Calculated properties

Q: What does PET-OMat-S (machine-learned potential) give for barium orthosilicate in I4/mmm?
A: The volume is 14.6 Å³/atom.
When Ba2SiO4 (Pnma) is measured, the volume is 15.84 Å³/atom (diffraction).

Task: estimate the rVV10 result for Ga2BrCl in Amm2.
Answer: volume 28.0 Å³/atom

Q: What does r2SCAN give for Mo3Si4 in I4/mmm?
A: The volume is 13.7 Å³/atom.

Q: What does HSEsol give for ZrIn3 in I4/mmm?
A: The volume is 21.6 Å³/atom.

Task: estimate the SOGGA result for Hg2GeSiAs4 in I-4 (+1% uniaxial strain along [001]).
Answer: volume 24.3 Å³/atom

Task: estimate the PBEsol result for Lu3Zn2Ga in P4/mmm.
Answer: volume 20.2 Å³/atom

Q: What does PET-MAD-S 1.6 (machine-learned potential) give for A15 trivanadium silicide in Pm-3n?
A: The volume is 12.8 Å³/atom.
In the lab, it shows a volume of 13.03 Å³/atom (diffraction).

Task: estimate the r2SCAN result for Zn2SnSiAs4 in I-42m (+1.6% biaxial strain in the (001) plane).
Answer: volume 23.6 Å³/atom